{"formula": "In2GaN3", "sg": "#164", "case": "(0001) plane strained biaxially by +2%", "xc": "optB88-vdW", "remark": "doubtful: the gap is so narrow that the bands may be crossed or inverted", "computed smallest direct gap [eV]": 0.523}
{"formula": "rock-salt RbBr", "sg": "Fm-3m", "xc": "PBE0@PBE", "computed smallest direct gap [eV]": 6.253, "lab value": "optical gap 6.6 eV (lowest absorption peak)"}
{"formula": "antifluorite Li2Te", "sg": "Fm-3m", "xc": "r2SCANh", "computed smallest direct gap [eV]": 4.371}
{"formula": "marcasite-type RuAs2", "sg": "Pnnm", "case": "-1.5% biaxial strain in the (100) plane", "xc": "HSE06@PBE", "computed smallest direct gap [eV]": 1.311}
{"formula": "ceria (CeO2)", "sg": "#225", "case": "-2% [111] uniaxial strain", "xc": "HSE06", "computed smallest direct gap [eV]": 3.776, "lab value": "unstrained CeO2 (fluorite, Fm-3m): smallest direct gap 3.37 eV (powder, diffuse reflectance)"}
{"formula": "cubic cesium germanium bromide", "case": "fixed CsCdBr3 cell", "xc": "PBEsol", "computed smallest direct gap [eV]": 0.384}
{"formula": "magnesium silicide", "sg": "#225", "case": "(110) plane strained biaxially by -1%", "xc": "TPSS", "remark": "doubtful: the gap is so narrow that the bands may be crossed or inverted", "computed smallest direct gap [eV]": 1.974, "lab value": "unstrained Mg2Si (Fm-3m): smallest direct gap 2.17 eV (roughly, at 77 K, by reflectivity)"}
{"formula": "cubic boron arsenide", "sg": "#216", "case": "(111) plane strained biaxially by -1.6%", "xc": "GW (G0W0 from PBE)", "computed smallest direct gap [eV]": 3.840, "lab value": "unstrained BAs (F-43m): smallest direct gap 4.12 eV (298 K, ellipsometry)"}